When ordered K$_{0.5}$Na$_{0.5}$TlS$_2$ (P4/mcc) is calculated with DFT (r2SCAN), the density is 5.02 g/cm³, the energy above competing phases is 28 meV/atom and the cohesive energy is 2.95 eV/atom.
We ran DFT (r2SCAN) on V$_2$O$_5$ (vanadia) (Fdd2) and found that its density is 2.16 g/cm³, its energy above competing phases is 49 meV/atom and its cohesive energy is 5.79 eV/atom. In experiments on V2O5 (orthorhombic, Pmmn), the density is 3.36 g/cm³ and the cohesive energy is 5.629 eV per atom (atomization energy at 0 K).
When ScZr$_2$Sb (P4$_2$/mmc) is calculated with DFT (r2SCAN), the shear modulus is 40 GPa and the Young's modulus is 106 GPa.
We ran hybrid DFT (HSE06) on Rb2Zn3O4 (C2/c) and found that its formation energy is -1.42 eV/atom.
We ran DFT (r2SCAN) on ZrCu$_4$Al (F$\bar{4}$3m) and found that its formation energy is -0.20 eV/atom.
We ran r2SCANh on NaZnAs (P4/nmm) and found that its calculated band gap is 1.45 eV.
When Nb$_2$OsB$_2$ (P4/mbm) is calculated with DFT (PBE), the formation energy is -0.61 eV/atom.
We ran HSE06 with spin-orbit coupling on ordered PbHf$_{0.5}$Ti$_{0.5}$O$_3$ (P4mm) and found that its band gap with spin-orbit coupling in HSE06 is 3.20 eV, its spin splitting at the valence edge in HSE06 is 2 meV, its Rashba coefficient of the valence edge in HSE06 is 0.10 eV Å, its spin splitting at the conduction edge in HSE06 is 19 meV, its Rashba coefficient of the conduction edge in HSE06 is 0.42 eV Å and its share of the conduction edge's spins on one axis in HSE06 is 50 %.
We ran hybrid DFT (HSE06) on matlockite-type bismuthyl bromide and found that its calculated band gap is 3.05 eV. Experiment gives it a band gap of 2.8 eV (matlockite (PbFCl type), approximate).
We ran r2SCAN+D4 on AgScSe$_2$ (R$\bar{3}$m) and found that its net magnetic moment is 0.00 μB/atom.
When Cs2AuSn2 (I-4) is calculated with DFT (PBE), the formation energy is -0.30 eV/atom.
We ran hybrid DFT (HSE06) on Fe$_2$O(AsO$_4$) (C2/c) and found that its calculated least direct gap is 1.40 eV and its density is 4.60 g/cm³.
We ran hybrid DFT (HSE06) on Bi2Sn2Se5 (P-3m1) and found that its calculated least direct gap is 0.59 eV.
When Pr$_2$O$_3$ (praseodymium sesquioxide) (R$\bar{3}$c) is calculated with hybrid DFT (HSE06) (remark: 4f levels left out), the calculated band gap is 5.11 eV. When Pr2O3 (P-3m1) is measured, the band gap is 3.5 eV (optical spectra).
When CsKPt (P6$_3$/mmc) is calculated with r2SCAN+rVV10, the density is 6.25 g/cm³ and the cohesive energy is 2.59 eV/atom.
We ran DFT (PBE) on Er$_2$CuGa$_6$ (Fm$\bar{3}$m) and found that its density is 8.07 g/cm³, its energy above competing phases is 52 meV/atom and its states at Fermi level is 0.43 per eV per atom.